Simulation summary

Within r2SCAN, Ba₃ZrTi₂O₉ (space group P4mm, tetragonal) is found to have a cell parameter a of 4.081 Å, a lattice constant c of 12.19 Å, a density of 6.078 g/cc and a mean nearest-neighbour (NN) spacing of 2.160 Å.
Within r2SCAN, Ru₁₁Rh (space group Amm2, orthorhombic) (+2.4% (010) biaxial strain) is found to have a cell parameter a of 8.737 Å, a b-axis lattice constant of 2.666 Å, a lattice constant c of 14.40 Å, a density of 12.03 g/cc, a mean nearest-neighbour (NN) spacing of 2.664 Å and a shortest Rh nearest-neighbour distance of 2.666 Å.
α-cristobalite GeO₂ (space group P4₁2₁2, tetragonal) (+2.4% biaxial strain in (001), no Poisson relaxation) was studied in PET-OMat-S (machine-learned potential), where its energy relative to the unstrained structure equals 2.892 meV per atom and its average in-plane stress (σxx + σyy)/2 (tensile > 0) equals 1.166 GPa.
Within r2SCAN, FeAs2 (space group Pnnm) is found to have a computed direct gap Eg,dir of 0.687 eV.
AlInO3 (space group R-3c) was studied in PBE, where its computed direct gap Eg,dir equals 1.976 eV.
Within GFN1-xTB (tight binding), spinel MgGa₂O₄ is found to have a Hill-averaged shear modulus GH of 38.31 GPa, a Hill-averaged Young's modulus of 102.4 GPa, a structural energy difference relative to the Imma form of 118.8 meV per atom, a νH of 0.337, a polycrystalline longitudinal elastic wave velocity vl of 5.638 km/s and a transverse wave speed cT in a polycrystalline solid of 2.796 km/s.
Within CHGNet 0.3.0 (machine-learned potential), LaCu₄Ni (space group Cmmm, orthorhombic) (-2% (001) biaxial strain) is found to have an energy relative to the unstrained structure of 5.476 meV per atom and an average in-plane stress (σxx + σyy)/2 (tensile > 0) of -2.958 GPa.
Within LDA, ordered Sn₀.₂₅Si₀.₇₅O₂ (space group C2, monoclinic) (in the GeSi₃O₈ lattice) is found to have a hole effective mass mh* harmonically averaged over directions of 2.259 m₀.
InGa3Sb4 (space group P3m1) (-1.5% biaxial strain in the (0001) plane) was studied in PBEsol, where its energy relative to the unstrained structure equals 4.641 meV per atom and its average in-plane stress (σxx + σyy)/2 (tensile > 0) equals -1.673 GPa.
BaMnSb₂ (space group I4/mmm, tetragonal) (2 GPa) was studied in HSE06, where its highest spin magnetic moment among all atomic sites equals 4.307 μ_B. In the lab, BaMnSb2 (I4/mmm) shows an ordered moment of 3.95 μB (for Mn, at 4 K, by neutron diffraction, on a single crystal).
Au₂PdAg (space group F-43m, cubic) was studied in PBE, where its formation enthalpy equals -0.06 eV per atom.
Ga4TeSe3 (space group P2/m) (+4.5% biaxial strain in the (001) plane) was studied in PBE+D3(BJ), where its atomic volume equals 27.5 Å³/atom.
HfVO₄ (space group I-4m2, tetragonal) was studied in PBE, where its mean density of states in a window of roughly ±0.2 eV centred on EF equals 0.575 states/eV per atom, its spin polarization ratio near the Fermi energy equals 99.81 % and its highest spin magnetic moment among all atomic sites equals 0.974 μ_B.
PbSrZr₂O₆ (space group P4/mmm, tetragonal) was studied in r2SCAN (remark: doubtful), where its CBM effective mass equals 0.82 m₀.
CuC5N3H4S (space group P21) (-1% biaxial strain in the (001) plane) was studied in PBE+D3(BJ) (remark: doubtful), where its CBM effective mass equals 7.29 m₀.
Sr₂MgIrO₆ (space group Fm-3m, cubic) (-1.2% (001) biaxial strain) was studied in PBE (remark: not the ground state), where its mean density of states in a window of roughly ±0.2 eV centred on EF equals 0.510 states/eV per atom, its spin polarization ratio near the Fermi energy equals 2.17 %, its highest spin magnetic moment among all atomic sites equals 0.665 μ_B, its energy relative to the unstrained structure equals 2.848 meV per atom and its average in-plane stress (σxx + σyy)/2 (tensile > 0) equals -3.189 GPa.